Computed values

At the LDA level, the (010) surface of TiPtGe2 (Pmc21) (12.9 Å film) (remark: doubtful: it includes the strain energy of another functional's geometry) shows a surface energy per unit area of 1.67 J/m2.

At the r2SCAN level, the trigonal CGaMnMo(11-20) surface (P-3m1, No. 164) (4.4 Å thick layer) shows a ⟨dNN⟩ of 2.140 Å, a z_max − z_min of the slab's atomic positions of 3.374 Å and a minimum atomic pair distance r_min of 1.940 Å.

At the HSE12 level, the monoclinic Ag3CoCu2(100) surface (C2/m, No. 12) (4.1 Å thick layer) shows a N(E) within ~0.2 eV of EF of 0.274 states/eV per atom, a degree of spin polarisation around EF of -9.52 % and a largest atomic spin magnetic moment of 1.998 Bohr magnetons.

According to PBEsol, a Hg_Al center (8-fold site) in tetragonal Al3NbRh2 (P4/mmm, No. 123) (site fraction 1/12) has a N(E) within ~0.4 eV of EF of 0.377 states/eV per atom.

According to HLE16, As substituting for Ge in Ac2GeI2 (R-3m) (1 in 7) (remark: doubtful: the moment doesn't fit the electron count, so bands are partly filled on this k-mesh) has a net spin magnetisation per cell of 0.502 Bohr magnetons and a largest atomic spin magnetic moment of 0.039 Bohr magnetons.

According to HSE06, the tetragonal Cd2InNaS4(100) surface (I-42m, No. 121) (15.1 Å thick layer) has a calculated min. direct gap of 2.232 eV.

At the r2SCAN level, a S_P center in tetragonal P2Pd7SnTe2 (I4/mmm, No. 139) (12.5% S doping) shows a N(E) within ~0.4 eV of EF of 0.393 states/eV per atom.

At the r2SCAN-L level, hexagonal PdScY (P-62m, No. 189) (remark: doubtful: it includes the strain energy of another functional's geometry) shows an enthalpy of formation of -0.59 eV/atom.

According to PET-OMat-S+D3(BJ) (machine-learned potential), a Zn_Al center in trigonal AlO3Sn (P-31m, No. 162) (site fraction 1/6) has an energy of substitution of 5.91 eV.

According to r2SCAN, the trigonal Cs2I6Th(10-10) surface (P-3m1, No. 164) (21.7 Å thick layer) has a calculated min. direct gap of 3.497 eV.

According to PET-OMat-S (machine-learned potential), K substituting for Rb (site 2 of 2) in CsRb4Br5 (Immm) (1 in 12) has an energy of substitution of 0.05 eV.

At the MS0 level, a thin (100)-oriented layer of AuBr3K (thickness ≈ 11 Å, indices referred to the ordered cell, I substituted for the outermost Br) shows a VBM depth below vacuum of 5.35 eV.

According to vdW-DF-C09, a neutral V_Al center in tetragonal AlHO4Sr3 (I4/mcm, No. 140) (36-atom host supercell, chemical potentials taken from the elemental phases) (remark: doubtful: it includes the strain energy of another functional's geometry) has a defect formation energy of 11.56 eV.

According to vdW-DF-cx, orthorhombic ordered Ta0.75Nb0.25W (Pmmm, No. 47) has a N(E) within ~0.4 eV of EF of 0.740 states/eV per atom.

Measurements on CdGeAs2 (I-42d) find a band gap of 0.57 eV. At the r2SCAN level, CdGeAs2 (Fdd2) (remark: doubtful: the gap is so narrow that the bands may be crossed or inverted) shows a calculated energy gap of 0.08 eV.

According to PBEsol, a neutral V_Ti center (site 3 of 3) in trigonal C6Ti5Zr (P-3m1, No. 164) (periodic cell with 48 atoms) (remark: doubtful: the cell's symmetry or starting geometry may have kept it from a lower structure) has a N(E) within ~0.4 eV of EF of 0.245 states/eV per atom.

According to TM, the hexagonal HgSnYb(11-20) surface (P63mc, No. 186) (9.6 Å thick layer) (remark: doubtful: it includes the strain energy of another functional's geometry) has a surface energy per unit area of 1.07 J/m2.

At the r2SCAN level, monoclinic Ca3Cu7Ga2 (C2/m, No. 12) shows a unit cell dimension a of 9.111 Å, a lattice parameter b of 5.260 Å and a lattice parameter c of 8.788 Å.

According to SevenNet-0 (machine-learned potential), the orthorhombic Co2NiSi5V(100) surface (Imm2, No. 44) (3.7 Å thick layer) has a surface energy per unit area of 1.44 J/m2.

At the WC level, the (100) surface of AuSnSb2 (Cmmm) (8.8 Å film) (remark: doubtful: it includes the strain energy of another functional's geometry) shows a surface energy per unit area of 0.52 J/m2.

According to vdW-DF, an As_C center in triclinic H3Sn2PCO3Cl2 (P-1, No. 2) (site fraction 1/4) has a net spin magnetisation per cell of 1 Bohr magnetons and a largest atomic spin magnetic moment of 0.209 Bohr magnetons.

At the r2SCAN level, a neutral Mg_i center in trigonal ordered Mg0.25Zn0.75Se0.75Te0.25 (P3m1, No. 156) (32-atom host supercell, chemical potentials taken from the elemental phases) shows a defect formation energy of 1.03 eV.

At the HSE06+D3 level, a nanosheet of monoclinic S7Se3Sn3Zr2 (Cm, No. 8) (layer count 2) shows a ⟨dNN⟩ of 2.574 Å, a thickness between the outermost atoms of 9.475 Å and an average interlayer spacing of 6.235 Å.

At the WC level, the monoclinic AsAuTe(001) surface (C2/m, No. 12) (11.8 Å thick layer) shows an electron work function of 4.70 eV.

According to PBEsol, the (101) surface of V2MoAu (P4/nmm) (9.0 Å film) has a surface energy per unit area of 2.71 J/m2.

At the HSE06+D3(BJ) level, O1-nickel dioxide (P-3m1, No. 164) shows a calculated widest gap in the density of states around EF of 2.437 eV and a calculated E_gap (HOMO-LUMO) of 2.437 eV.

According to SCAN+rVV10, D022 Pd3Ta (I4/mmm, No. 139) has a N(E) within ~0.4 eV of EF of 0.357 states/eV per atom.

At the LDA level, the tetragonal Ag2I4Te(100) surface (I4/m, No. 87) (8.0 Å thick layer) (remark: doubtful: it includes the strain energy of another functional's geometry) shows a surface energy per unit area of 0.28 J/m2.

At the PBEsol level, an Al_Si center in monoclinic Hf2IrSi2 (C2/m, No. 12) (site fraction 1/12) shows an energy of substitution of 0.85 eV.

According to PBEsol, a Lu_La center (next to 10 Mg and 3 Pd) in orthorhombic La2Mg4PdPt (Amm2, No. 38) (site fraction 1/6) has an energy of substitution of 0.23 eV.

At the r2SCAN+rVV10 level, orthorhombic CrTa5 (Cmmm, No. 65) shows a calculated energy gap of 0.00 eV.

At the mTASK level, a Co_Li center (site 2 of 2) in monoclinic Li2O4RhSc (P2/m, No. 10) (site fraction 1/8) shows a net spin magnetisation per cell of 2 Bohr magnetons and a largest atomic spin magnetic moment of 2.355 Bohr magnetons.